DFT results

formula & symmetry & case & functional & result & experiment \\
\hline
rhombohedral K$_3$B$_6$O$_{10}$Cl & R3m, rhombohedral & gap: HSE06, wavelength: 532, thickness: 500 & r2SCAN with independent particles and HSE06's gap, at long wavelengths & n(0) (IPA) 1.56; independent-particle birefringence Δn in the long-wavelength limit 0.039 & size of the birefringence 0.0464 (single crystal, at 1064 nm, minimum deviation) \\
trigonal SnLi$_2$Te$_2$ & P$\bar{3}$m1, trigonal & - & r2SCAN, of the electrons alone, at long wavelengths & optical anisotropy Δn 0.848; index of refraction 3.440 & - \\
cubic Zr$_4$GeP$_3$ & Pm$\bar{3}$m, cubic & - & r2SCAN & hyperbolic window width ΔE 0.00 eV; C* 5; lightness index L* 70; a* -4; b* value -3; smallest principal plasma frequency ħω_p 5.47 eV & - \\
monoclinic CuNH$_2$ & P2$_1$/m, monoclinic & - & r2SCAN+rVV10 & heat of formation -0.11 eV atom⁻¹ & - \\
orthorhombic ZrLaOS$_2$ & Pnma, orthorhombic & - & r2SCAN+rVV10 & maximum plasma frequency 2.81 eV; ω$_p$,max/ω$_p$,mid 6.8 & - \\
monoclinic RhNiH$_2$ & C2/m, monoclinic & - & PBEsol & mass density 9.50 g/cm³; N(E$_F$) 0.92 per eV per atom & - \\
orthorhombic Zn$_2$Sc & Imma, orthorhombic & - & r2SCAN & mass density 5.68 g/cm³; cohesive energy E$_c$ 2.73 eV atom⁻¹; N(E$_F$) 0.491 per eV per atom & - \\
K2TlCl3 & C2/m & - & r2SCAN+rVV10 & heat of formation -1.91 eV atom⁻¹ & - \\
orthorhombic Rh$_3$Tc$_2$Li & Amm2, orthorhombic & - & r2SCAN & computed E$_g$ 0.00 eV & - \\
orthorhombic Ga$_2$BaTe$_4$ & Cccm, orthorhombic & - & HSE06 & computed minimum direct band gap 1.41 eV & - \\
hexagonal WS$_2$ & P6$_3$/mmc, hexagonal & - & a calculation of masses (PBEsol's bands fitted to HSE06's, with spin-orbit coupling) & direction-averaged hole mass from HSE06 0.54 m_0; valence band complexity factor N$_v$*K* from HSE06 1; hole density-of-states effective mass (HSE06) 0.54 m_0; HSE06 hole effective mass along the lightest direction 0.47 m_0; maximum effective mass of holes over all directions with the HSE06 hybrid functional 0.73 m_0; HSE06 minimum direct VB1–VB2 splitting near the VBM 0.85 eV & WS2 (single layer, P63/mmc): hole mass 0.4 m_e (monolayer, film, 110 K, ARPES) \\
KNaSiF6 & F-43m & - & r2SCAN, of the electrons alone, at long wavelengths & optical anisotropy Δn 0.000; index of refraction 1.344 & - \\